PBE run on (11-20)-oriented 2H-CuInO2 surface [P6_3/mmc, No. 194], 6.7 Å film finished: calculated minimum direct band gap = 0.299 eV
HSE06@PBE run on 2H-MoTe2, freestanding sheet, 1 layer finished: calculated minimum direct band gap = 1.663 eV [measured: MoTe2 (P63/mmc): smallest direct gap = 1.06 eV (roughly, as the A exciton's energy, at an unstated temperature, by spectroscopic ellipsometry, on exfoliated multilayer flakes)]
r2SCAN run on Al3NPSb [Cm], (010) surface, 3.6 Å film finished: calculated minimum direct band gap = 2.418 eV
r²SCAN+D3(BJ)-ATM run on Li3AlGa2S6 [C2] finished: calculated minimum direct band gap = 2.309 eV
PBE run on (11-20)-oriented trigonal GeN2Zn surface [P3m1, No. 156], 4.8 Å film finished: calculated minimum direct band gap = 0.462 eV [measured: bulk GeN2Zn (Pna21): band gap = 3.2 eV]
SCAN run on orthorhombic BrNSn2 [Pmn2_1, No. 31] finished: calculated minimum direct band gap = 0.556 eV
PBEsol run on cubic SrF2 [Fm-3m], (311) surface, 10.6 Å film finished: calculated minimum direct band gap = 5.498 eV
PBE+D3(BJ) run on rhombohedral HfSSe [R3m, No. 160], freestanding sheet, 1 layer finished: calculated minimum direct band gap = 1.259 eV